Calculations on BaAg2GeTe4 in I222 with HSE06 yield a calculated band gap of 0.00 eV. Calculations on the lithium tantalum oxide LiTaO<sub>3</sub> in #62 with HSE06 yield a calculated band gap of 4.27 eV. Measurements on LiTaO3 (R3c) find a band gap of 4.8 eV (powder, UV-vis diffuse reflectance). With HSE06, we obtain for CuGaSiSe<sub>4</sub> in #82 a calculated band gap of 2.60 eV. With r²SCAN, we obtain for Th6PdC4 in Cmcm a calculated band gap of 0.00 eV. Calculations on M′-NdTaO<sub>4</sub> with r²SCAN (remark: 4f levels left out) yield a calculated band gap of 4.49 eV. With B3LYP, we obtain for Cu<sub>2</sub>CdSiTe<sub>4</sub> in #121 a calculated band gap of 1.36 eV. Calculations on AgIn<sub>3</sub>As<sub>2</sub>S<sub>2</sub> in #115 with HSE06 yield a calculated band gap of 0.68 eV. Calculations on gaspéite (NiCO<sub>3</sub>) with B3LYP yield a calculated band gap of 5.14 eV. Calculations on chalcopyrite AgInTe<sub>2</sub> with HSE06+D3 yield a calculated band gap of 1.12 eV. When it is measured, the band gap is 1.04 eV. With HSE06, we obtain for KAlSb4 in Pnma a calculated band gap of 0.76 eV. Calculations on AgInSiTe4 in I-4 with HSE06 yield a calculated band gap of 2.13 eV. Calculations on LaFeO<sub>3</sub> perovskite in #62 with HSE06 yield a calculated band gap of 3.66 eV. With HSE06, we obtain for Mg2GeS4 in Pnma a calculated band gap of 3.46 eV. Calculations on the potassium copper titanium selenide KCu<sub>3</sub>TiSe<sub>4</sub> in #215 with HSE06 yield a calculated band gap of 2.41 eV. With r2SCAN+U, we obtain for the thallium titanium oxide Tl<sub>2</sub>TiO<sub>3</sub> in #62 a calculated band gap of 2.32 eV. With GW (G₀W₀@r2SCAN), we obtain for the calcium magnesium phosphide CaMg<sub>2</sub>P<sub>2</sub> in #164 a calculated band gap of 2.62 eV.